Computed values

thortveitite-type manganese pyrovanadate by GGA-PBEsol (remark: doubtful: it relaxed to a cell whose proportions differ from the given one's by over 8%) -> largest spin moment on one atom 3.871 μB; vs experiment: Mn2V2O7 (alpha, triclinic, P-1): ordered moment = 5.19 μB (single crystal, for Mn, 4 K, single-crystal neutron diffraction refinement)
tetragonal NbRu₂Ni (P4/mmm), -3.6% (100) biaxial strain by GGA-PBEsol -> calculated band gap 0.00 eV